First-principles data

| Crystal | Space group | Functional | Volume [Å³/atom] | experimental value |
|---|---|---|---|---|
| WO2 | Fm-3m | PBEsol | 10 | WO2 (P21/c): volume = 11.09 Å³/atom (diffraction) |
| Lu2BiO2 | I4/mmm | PBEsol | 19 | - |